Calculated properties

CoAg2Sn2 [P-6m2] was studied in DFT-PBEsol, where its volume equals 18.3 Å³/atom. Within PET-OMat-S (machine-learned potential), In3PAs2 [Imm2] is found to have a volume of 28.5 Å³/atom. Within SevenNet-l3i5+D3(BJ) (machine-learned potential), beta-GaS [No. 194] is found to have a volume of 21.5 Å³/atom. As measured, it has a volume of 21.57 Å³/atom (diffraction). Ni₂AlAs [No. 26] was studied in DFT-PBEsol, where its volume equals 13.0 Å³/atom.